monoclinic CoNiSi$_2$ (P2$_1$) (biaxially strained by +1.2% in the (010) plane) was studied in r²SCAN, where its volume equals 10.9 Å³/atom.

orthorhombic In$_2$CuCrS$_4$ (Amm2) was studied in DFT-LDA, where its volume equals 21.5 Å³/atom.

triclinic Rb$_2$PbHfSe$_4$ (P-1) (P2/m site ordering) was studied in PET-MAD-S 1.6 (machine-learned potential), where its volume equals 30.4 Å³/atom.

Within SCAN+rVV10, orthorhombic CsRbCaH$_4$ (Cmcm) is found to have a volume of 21.8 Å³/atom.

FePd2Au (R-3m) was studied in r²SCAN, where its volume equals 15.1 Å³/atom.

monoclinic SiGe$_2$N$_4$ (P2$_1$/m) was studied in GGA-PBEsol, where its volume equals 11.7 Å³/atom.

Within PET-OMat-S (machine-learned potential), Ta2Ni5Pd5 (Pmmm) (-2% uniaxial strain along [010]) is found to have a volume of 13.7 Å³/atom.

Within SevenNet-0 (machine-learned potential), orthorhombic Cu$_4$ZnCdAl$_2$Te$_8$ (Amm2) (biaxially strained by -1% in the (001) plane) is found to have a volume of 28.6 Å³/atom.

tetragonal NbCo$_4$Ru$_5$ (P4/mmm) was studied in GGA-PBEsol, where its volume equals 12.5 Å³/atom.

Within DFT-LDA, tetragonal Mn$_4$Co$_3$Fe (P4/mmm) is found to have a volume of 10.6 Å³/atom.

monoclinic Cd$_2$SnGeP$_3$As (Pm) was studied in r²SCAN, where its volume equals 25.0 Å³/atom.

orthorhombic Cl (Cmce) (under 1.5 GPa) was studied in rev-vdW-DF2, where its volume equals 23.2 Å³/atom. In the lab, Cl (Cmce) at ambient pressure shows a volume of 29.05 Å³/atom (diffraction).